LDA gives the (110) surface of MnFeB8 (space group P2/m) (7.5 Å film) a density of states within about 0.2 eV of the Fermi level of 0.334 states/eV per atom, a spin polarisation near the Fermi level of -19.39 % and a largest spin moment on one atom of 0.530 μB.

LDA gives CaC2-type lutetium dicarbide a density of states within about 0.2 eV of the Fermi level of 0.232 states/eV per atom and a mean Fermi velocity of 10.22 10⁵ m/s.

PBEsol predicts that the (001) facet of monoclinic Sn4Ni3 (space group C2/m) (film 10.0 angstroms in thickness) has a density of states within about 0.2 eV of the Fermi level of 0.583 states/eV per atom.

LDA gives the (001) facet of orthorhombic Bi2Ca (space group Cmcm) (film 11.3 angstroms in thickness) a density of states within about 0.2 eV of the Fermi level of 0.641 states/eV per atom.

PBE gives the (001) facet of tetragonal Ta4N5 (space group I4/m) (film 8.6 angstroms in thickness) a density of states within about 0.2 eV of the Fermi level of 0.350 states/eV per atom.

PBE gives orthorhombic MnCoAs2 (space group Pmn2_1) a density of states within about 0.2 eV of the Fermi level of 0.858 states/eV per atom, a spin polarisation near the Fermi level of -59.39 % and a largest spin moment on one atom of 1.600 μB.

RPBE predicts that the (111) facet of Pd (palladium) (film 15.7 angstroms in thickness) has a density of states within about 0.2 eV of the Fermi level of 2.137 states/eV per atom.

WC gives the (001) facet of anatase iridium(IV) oxide (space group I4_1/amd) (film 12.1 angstroms in thickness) a density of states within about 0.2 eV of the Fermi level of 0.740 states/eV per atom.

LDA gives the (11-20) facet of rhombohedral Sn2Si3C2Ge3 (space group R3m) (film 5.6 angstroms in thickness) a density of states within about 0.2 eV of the Fermi level of 0.372 states/eV per atom.

LDA gives the (110) facet of orthorhombic Hg2K (space group Imma) (film 6.5 angstroms in thickness) (remark: doubtful) a density of states within about 0.2 eV of the Fermi level of 0.539 states/eV per atom.

PBEsol gives tetragonal AlAgCo (space group I4mm) (remark: doubtful) a density of states within about 0.2 eV of the Fermi level of 0.497 states/eV per atom.

PBE gives the (111) facet of cubic Cd3Pd (space group Pm-3m) (film 4.8 angstroms in thickness) (remark: doubtful) a density of states within about 0.2 eV of the Fermi level of 0.349 states/eV per atom.

PBEsol gives the (10-10) facet of rhombohedral CuAl (space group R-3m) (film 5.6 angstroms in thickness) a density of states within about 0.2 eV of the Fermi level of 0.341 states/eV per atom.

PBE gives the (0001) facet of trigonal TaGeSi (space group P3_212) (film 6.6 angstroms in thickness) a density of states within about 0.2 eV of the Fermi level of 0.766 states/eV per atom.

PBEsol predicts that tetragonal Pd2SrGe2 (space group I4/mmm) has a density of states within about 0.2 eV of the Fermi level of 0.556 states/eV per atom.

PBE predicts that orthorhombic FeSb2 (iron diantimonide) (space group Pnnm) (remark: doubtful) has a density of states within about 0.2 eV of the Fermi level of 0.403 states/eV per atom.

PBE predicts that the (110) facet of L10 PtNi (film 9.6 angstroms in thickness) has a density of states within about 0.2 eV of the Fermi level of 1.548 states/eV per atom, a spin polarisation near the Fermi level of -59.18 % and a largest spin moment on one atom of 0.813 μB.

r2SCAN+SOC predicts that the (100) facet of orthorhombic BaSi (barium monosilicide) (space group Cmcm) (film 9.9 angstroms in thickness) has a density of states within about 0.2 eV of the Fermi level of 0.626 states/eV per atom.

PBE predicts that the (10-10) surface of CoCu (space group P-3m1) (8.6 Å film) has a density of states within about 0.2 eV of the Fermi level of 0.684 states/eV per atom, a spin polarisation near the Fermi level of -51.38 % and a largest spin moment on one atom of 1.710 μB.

LDA predicts that AlB2-type zirconium boride has a density of states within about 0.2 eV of the Fermi level of 0.101 states/eV per atom.

LDA gives a sheet of MoPI (space group P63mc) (5 layers) a density of states within about 0.2 eV of the Fermi level of 0.336 states/eV per atom.

PBEsol predicts that the (11-20) facet of trigonal MnCrTe2 (space group P-3m1) (film 4.1 angstroms in thickness) has a density of states within about 0.2 eV of the Fermi level of 0.995 states/eV per atom, a spin polarisation near the Fermi level of 31.07 % and a largest spin moment on one atom of 3.679 μB.

LDA gives a (111) thin film of Rh (elemental rhodium) (roughly 11 Å in thickness, outermost Rh sites occupied by Ir) a density of states within about 0.2 eV of the Fermi level of 1.316 states/eV per atom.

PBEsol predicts that orthorhombic PdCo (space group Pmmm) has a density of states within about 0.2 eV of the Fermi level of 0.943 states/eV per atom, a spin polarisation near the Fermi level of -63.71 % and a largest spin moment on one atom of 1.893 μB. Experiment gives Co0.5Pd0.5 (alloy, Fm-3m) an ordered moment of 1.97 μB (for Co, magnetic diffuse neutron scattering).

PBEsol predicts that the (110) surface of HfTiGe2Si2 (space group F222) (6.5 Å film) has a density of states within about 0.2 eV of the Fermi level of 0.450 states/eV per atom.

PBE predicts that the (010) surface of NaLaGa8 (space group C2/m) (4.4 Å film) has a density of states within about 0.2 eV of the Fermi level of 0.581 states/eV per atom.

PBE predicts that the (110) facet of tetragonal BiSnSr2P2 (space group P4mm) (film 6.3 angstroms in thickness) (remark: doubtful) has a density of states within about 0.2 eV of the Fermi level of 0.480 states/eV per atom.

PBE gives a (100) thin film of Al3Li (roughly 10 Å in thickness, outermost Al sites occupied by In) a density of states within about 0.2 eV of the Fermi level of 0.365 states/eV per atom.

optB86b-vdW predicts that an atomically thin sheet of 3R-niobium(IV) selenide (2 layers thick) has a density of states within about 0.2 eV of the Fermi level of 0.873 states/eV per atom.

PBEsol gives the (100) facet of orthorhombic SnCuAg2 (space group Pmn2_1) (film 4.7 angstroms in thickness) a density of states within about 0.2 eV of the Fermi level of 0.540 states/eV per atom.

LDA gives hexagonal iron monogermanide (space group P6/mmm) a density of states within about 0.2 eV of the Fermi level of 0.837 states/eV per atom, a spin polarisation near the Fermi level of -54.77 % and a largest spin moment on one atom of 1.386 μB. Measurements on it find an ordered moment of 1.67 μB (hexagonal, for Fe, 4.2 K).

r2SCAN predicts that the (11-20) facet of rhombohedral ZnCu (space group R-3m) (film 6.6 angstroms in thickness) has a density of states within about 0.2 eV of the Fermi level of 0.367 states/eV per atom.